Computed values

Ga3Se2 in R-3m, rhombohedral was studied in r2SCAN, where its formation energy per atom equals -0.3 eV/atom.
Within PBEsol, BaS4Se2Ta2 in Cm, monoclinic (remark: doubtful) is found to have a CBM effective mass of 1.06 mₑ.
Within HSE06, Co4NbPt in F-43m, cubic (+3% equibiaxial strain in (001)) is found to have a computed band gap of 0.0 eV.
Within LDA, La2MoO6 in Ccce is found to have a computed band gap of 2.7 eV. In the lab, La2MoO6 (I-42m) shows a band gap of 3.65 eV (powder, absorption edge from reflection spectrum).
In2Pt in I4/mcm, tetragonal (in the unit cell of RhIn2) was studied in MACE-MPA-0 (machine-learned potential), where its arithmetic mean of the Voigt and Reuss shear moduli equals 31.02 GPa, its Hill-averaged Young's modulus equals 83.93 GPa, its single-crystal elastic constant C11 equals 156.8 GPa, its single-crystal elastic constant C12 equals 98.07 GPa, its single-crystal elastic constant C13 equals 72.89 GPa and its single-crystal elastic constant C33 equals 98.02 GPa.
PtRu7W2 in P3m1, trigonal was studied in HSE06, where its computed band gap equals 0.0 eV.
Within HSE06, CrOsRu4V6 in Immm, orthorhombic is found to have a computed band gap of 0.0 eV.
Within r2SCAN+D3(BJ), O in R-3m (at 1.5 GPa) is found to have a threshold energy for strong absorption (10 per micrometer) of 6.880 eV, a 589 nm reflectivity of 3.494 %, a refractive index at 589 nm of 1.460, an extinction coefficient k at 589 nm of 0.000, a refractive index at 193 nm of 1.901 and an extinction coefficient k at 193 nm of 0.006. When O2 (solid) at ambient pressure is measured, the refractive index is 1.25 (4 K).
HfMn2Sb2 in I4/mmm, tetragonal was studied in PBEsol (remark: without LO-TO splitting), where its highest optical phonon frequency at Γ equals 262 cm-1.
orthorhombic iron diselenide was studied in PBEsol, where its volume equals 16 Å3/atom. As measured, it has a volume of 16.48 Å³/atom (50 K, diffraction).
Bi2O6Pb in P-31m, trigonal was studied in MACE-MPA-0 (machine-learned potential) (remark: without LO-TO splitting), where its highest optical phonon frequency at Γ equals 557 cm-1.
CCo2RhZn in P4/mmm, tetragonal was studied in PBEsol, where its volume equals 11 Å3/atom.
Within SevenNet-0 (machine-learned potential), AsCuSr in P4/nmm, tetragonal is found to have an arithmetic mean of the Voigt and Reuss shear moduli of 21.69 GPa, a Hill-averaged Young's modulus of 56.65 GPa, a single-crystal elastic constant C11 of 88.43 GPa, a single-crystal elastic constant C12 of 35.84 GPa, a single-crystal elastic constant C13 of 36.29 GPa and a single-crystal elastic constant C33 of 55.53 GPa.
Within PET-OMat-S (machine-learned potential), FePdSb in P4/nmm is found to have an arithmetic mean of the Voigt and Reuss shear moduli of 23.50 GPa, a Hill-averaged Young's modulus of 65.63 GPa, a single-crystal elastic constant C11 of 144.1 GPa, a single-crystal elastic constant C12 of 117.4 GPa, a single-crystal elastic constant C13 of 67.31 GPa and a single-crystal elastic constant C33 of 162.6 GPa.
As4Fe2MoW in Pm, monoclinic was studied in PBEsol, where its volume equals 15 Å3/atom.
Cs2Te5 in C2/m (on the lattice of Rb2Te5) was studied in HSE12s, where its computed direct gap E_g,dir equals 1.293 eV.